Ta₂NbW₃C₄ [Pm] / PET-MAD-S 1.6 (machine-learned potential) / bulk modulus 281 GPa
ScBiSb2Se2Te4 [Pm], +1% biaxial strain in the (010) plane / rev-vdW-DF2 / calculated smallest direct gap 0.759 eV
alpha-GeSe [Pnma], +0.5% uniaxial strain along [010] / sX-LDA / calculated band gap 1.15 eV; vs experiment: unstrained GeSe (orthorhombic, Pnma): band gap 1.16 eV
MgZnCd5Te7 [Cm] / DFT (r2SCAN) / electron effective mass 0.11 electron masses
TaPd₂Pt [P4/mmm] / MS-B86bl / density of states within about 0.2 eV of the Fermi level 1.375 states/eV per atom / mean Fermi velocity 2.290 10⁵ m/s
orthorhombic chromium monoboride / DFT (r2SCAN) / volume 8.2 Å³ per atom; vs experiment: volume 8.50 Å³/atom (diffraction)
ordered ZnSe₀.₈Te₀.₂ [R3m] / PET-OMAD-S (machine-learned potential) / formation energy -0.60 eV per atom
ordered Sc₂In₀.₅Al₀.₅ [P-6m2], +4.5% shear strain between [0001] and [1-100] / DFT-PBEsol / lowest optical phonon at the zone centre (negative if imaginary) 76.67 cm⁻¹
NiAlGe [F-43m], at 4 GPa / DFT (r2SCAN) / volume 14.2 Å³ per atom
MgZn₂SeTeS [Cm] / DFT-PBEsol / electron effective mass 0.12 electron masses
rammelsbergite (nickel diarsenide) / PET-OMAD-S (machine-learned potential) / volume 16.1 Å³ per atom; vs experiment: volume 16.29 Å³/atom (diffraction)
In3B4P4As3 [R3m] / DFT (r2SCAN) / density of states within about 0.4 eV of the Fermi level 0.257 states/eV per atom
Ti3GaC [Cmcm] / DFT-PBEsol / volume 13.7 Å³ per atom
C40 chromium disilicide [P6₂22], -1.5% biaxial strain in the (0001) plane / SCAN / volume 11.3 Å³ per atom; vs experiment: unstrained CrSi2 (P6422): volume 12.02 Å³/atom (diffraction)
IrAg₂CuAl₄ [P3m1] / OFR2 / calculated band gap 0.00 eV
Si₆SnC₂Ge₃ [Fmm2] / hybrid DFT (HSE06) / formation energy 0.32 eV per atom
MgCu₂SiS₄ [I-42m], +2.25% biaxial strain in the (001) plane / DFT (r2SCAN) / strain normal to the (001) plane -2.937 %
Mg₂CuInSe₄ [Cm] / DFT (r2SCAN) / formation energy -0.98 eV per atom
Ga₄SnSb₂Te [I-42m], at 4 GPa / PET-OMat-S (machine-learned potential) / volume 28.3 Å³ per atom
α-PbO [P4/nmm] / hybrid DFT (HSE06) / calculated band gap 1.91 eV; vs experiment: band gap 1.9 eV (litharge (α, tetragonal))
Nb3Rh [Pm-3n] / DFT (r2SCAN) / volume 17.0 Å³ per atom; vs experiment: volume 16.73 Å³/atom (diffraction)
ZrTiNbN₃ [P312] / hybrid DFT (HSE06) / calculated band gap 0.00 eV
Cu3Si2 [R-3m] / PET-OMAD-S (machine-learned potential) / shear modulus (Hill average) 36.35 GPa / Young's modulus (Hill average) 99.74 GPa / elastic constant C11 148.0 GPa / elastic constant C12 111.0 GPa / elastic constant C13 103.5 GPa / elastic constant C33 271.6 GPa
ZnSn5 [Cmmm] / DFT (r2SCAN) (remark: doubtful: it relaxed to a cell whose proportions differ from the given one's by over 8%) / lowest optical phonon at the zone centre (negative if imaginary) -45.36 cm⁻¹
Cd₄S₂SeTe [Amm2] / DFT (r2SCAN) / volume 28.5 Å³ per atom
LiMgPtAs [F-43m], on the lattice of LiMgPtSb / hybrid DFT (HSE06) / density of states within about 0.2 eV of the Fermi level 0.133 states/eV per atom
LaAgCdSb₂ [P3m1] / PET-OMat-S+D3(BJ) (machine-learned potential) / volume 27.8 Å³ per atom
KSrCO₃F [P-6m2] / DFT-PBEsol (remark: without LO-TO splitting) / highest zone-center phonon 1429 cm⁻¹
ordered Mg₀.₇₅Zn₀.₂₅Se [Amm2] / DFT-PBEsol / electron effective mass 0.16 electron masses
NaAg₃TiS₄ [P-43m] / DFT (r2SCAN) / static dielectric constant 7.5
orthorhombic potassium niobium oxide, -1.2% biaxial strain in the (001) plane / hybrid DFT (HSE06) / calculated smallest direct gap 4.418 eV
Ca₂MgNAs [P4/mmm], on the lattice of Ca2MgNSb / DFT-PBEsol / calculated band gap 0.00 eV